Calculated properties

At the DFT (PBEsol) level, Sn3GeSi2N8 (space group No. 44) (ε_biax = -0.8% in the (010) plane) shows a V/N of 10.9 Å^3/atom.
According to DFT (r2SCAN), anti-CdCl2-type Cs2O (at 4 GPa) has a V/N of 28.3 Å^3/atom. Experimentally, Cs2O (R-3m) at ambient pressure has a volume of 33.10 Å³/atom (diffraction).